According to RPA@r2SCAN, tetragonal AlMo (I4_1/amd, no. 141) has an energy difference ΔE with respect to the C2/m phase of -54.26 meV/atom.
At the r2SCAN+rVV10 level, rhombohedral Ge3Bi2Se6 (R3m, no. 160) (1.5 GPa) shows a D(E) averaged from about 0.4 eV below to about 0.4 eV above EF of 0.180 states/eV per atom.
At the PBEsol+D3 level, rhombohedral RbLaSe2 (R-3m, no. 166) shows a θD from the mean sound velocity of 215.3 K.
At the r2SCAN+rVV10 level, orthorhombic MnTe2 (Cmce, no. 64) ((001) plane strained biaxially by +1.6%, remaining dimensions unchanged) shows a magnetic moment of 1.06 μ_B/atom.
According to PBEsol+DMFT, orthorhombic La4RhAg3 (Pmm2, no. 25) has a max. long-lived d moment (PM state) of 0.005 Bohr magnetons, a largest instantaneous d-shell moment m_inst of 1.187 Bohr magnetons and a mass enhancement factor of 1.007.
Experiment gives Cu2ZnSnS4 (I-4) a volume of 20.02 Å³/atom (293 K, diffraction). According to DFT-PBEsol, kesterite Cu2ZnSnS4 has an average volume per atom of 19.4 Å^3/atom.
At the r2SCAN+SOC level, Zr4GaSi (I422) (at 1.5 GPa) shows an average volume per atom of 19.6 Å^3/atom.
According to SevenNet-0 (machine-learned potential), TaMoIr2Co4 (Amm2) has an average volume per atom of 13.1 Å^3/atom.
At the MACE-MPA-0 (machine-learned potential) level, monoclinic ScCr5 (C2/m, no. 12) (constrained to the ScMo5 lattice) shows a K0 of 18 GPa.
According to DFT-PBEsol, triclinic Cu2HgSnS2Se2 (P1, no. 1) has a power reflection coefficient at 589 nm of 33.38 %, a 589 nm refractive index of 3.123, an extinction coefficient at 589 nm of 1.323, a 193 nm refractive index of 1.995 and an extinction coefficient at 193 nm of 1.850.
According to DFT-r2SCAN, hexagonal TiCoSi (P-62m, no. 189) ((10-10) plane strained biaxially by -4.5%, remaining dimensions unchanged) has a mean nearest-neighbour (NN) spacing of 2.317 angstrom, a min. Ti–1NN distance of 2.464 angstrom and a maximum distance from Ti to its first-shell neighbors of 3.065 angstrom.
According to PET-MAD-S 1.6+D3(BJ) (machine-learned potential), monoclinic C26H10F4S4 (P2_1/c, no. 14) (remark: without LO-TO splitting) has a highest Γ-point phonon frequency of 3210 cm-1.